Simulation summary

With DFT (PBEsol), we obtain for orthorhombic ZrNiSi [Imma] a formation energy from the elements of -0.81 eV per atom.
Calculations on tetragonal Cs<sub>2</sub>NaAlBr<sub>5</sub>F [I4mm] with HSE06 hybrid DFT (remark: doubtful: it includes the strain energy of another functional's geometry) yield a formation energy from the elements of -1.94 eV per atom.
With r²SCAN+D3(BJ), we obtain for monoclinic RbKAuAs [P2<sub>1</sub>/m] a formation energy from the elements of -0.61 eV per atom.
Calculations on tetragonal InAl<sub>2</sub>P<sub>2</sub>As [I-4m2] with DFT (PBEsol) yield a formation energy from the elements of -0.40 eV per atom.
Calculations on CdMg2Zn2STe4 [Cm] with AM05 (remark: doubtful: it includes the strain energy of another functional's geometry) yield a formation energy from the elements of -0.61 eV per atom.
With HSE06 hybrid DFT, we obtain for tetragonal TiPd<sub>2</sub>Cu [I4/mmm] a formation energy from the elements of -0.62 eV per atom.
Calculations on chalcopyrite ZnGeAs<sub>2</sub> with r2SCAN meta-GGA yield a formation energy from the elements of -0.23 eV per atom. In experiments on ZnGeAs2 (I-42d), the formation enthalpy is -73.2 kJ/mol.
Calculations on PdCuZnAl [P4mm] with DFT (PBEsol) yield a formation energy from the elements of -0.46 eV per atom.
With SCAN, we obtain for trigonal HfZrTiN<sub>3</sub> [P3m1] (remark: doubtful: it includes the strain energy of another functional's geometry) a formation energy from the elements of -1.96 eV per atom.
Calculations on rhombohedral Sn<sub>3</sub>GeSi<sub>10</sub> [R3m] with MACE-MPA-0 (machine-learned potential) yield a formation energy from the elements of 0.10 eV per atom.
With r2SCAN meta-GGA, we obtain for cubic Nd<sub>3</sub>InN [Pm-3m] a formation energy from the elements of -0.88 eV per atom.
Calculations on tetragonal BaAgGaGe<sub>2</sub> [I-4m2] with HSE06 hybrid DFT (remark: doubtful: it includes the strain energy of another functional's geometry) yield a formation energy from the elements of -0.37 eV per atom.
Calculations on rhombohedral ordered Cd<sub>0.75</sub>Hg<sub>0.25</sub>Se<sub>0.25</sub>Te<sub>0.75</sub> [R3m] with vdW-DF2 yield a formation energy from the elements of -0.35 eV per atom.
With DFT (PBEsol), we obtain for LuSc4 [I4/mmm] a formation energy from the elements of 0.05 eV per atom.
With HSE06 hybrid DFT, we obtain for tetragonal LaCuSb [I4<sub>1</sub>md] (remark: doubtful: it includes the strain energy of another functional's geometry) a formation energy from the elements of -0.96 eV per atom.
Calculations on AuNO3 [R-3c] with DFT (PBEsol) yield a formation energy from the elements of 0.01 eV per atom.
With RPA@r²SCAN, we obtain for tetragonal ScPtNiZn [I-4m2] a formation energy from the elements of -0.73 eV per atom.
With HSE06 hybrid DFT, we obtain for hexagonal Sr<sub>3</sub>ZnGe<sub>3</sub>Si<sub>2</sub> [P-62m] (remark: doubtful: it includes the strain energy of another functional's geometry) a formation energy from the elements of -0.25 eV per atom.
With DFT (PBEsol), we obtain for trigonal MgSnSeO<sub>6</sub> [P312] a formation energy from the elements of -1.47 eV per atom.
With AM05, we obtain for Mn3Pb [P63/mmc] a formation energy from the elements of 0.43 eV per atom.
With PBEsol+D3(BJ), we obtain for monoclinic Sr<sub>2</sub>As<sub>2</sub>O<sub>2</sub>S<sub>3</sub> [C2/m] (remark: doubtful: it includes the strain energy of another functional's geometry) a formation energy from the elements of -1.61 eV per atom.
With r2SCAN meta-GGA, we obtain for Zr3IrAu2Zn3 [P-62m] a formation energy from the elements of -0.55 eV per atom.
Calculations on rhombohedral CaIrGaZn [R3m] with DFT (PBEsol) yield a formation energy from the elements of -0.36 eV per atom.
With DFT (PBEsol), we obtain for PbTiO3 [P21/m] a formation energy from the elements of -2.39 eV per atom. Measurements on PbTiO3 (P4mm) find a formation enthalpy of -1191 kJ/mol (single crystal, 298 K, Knudsen effusion mass spectrometry with DSC heat capacities).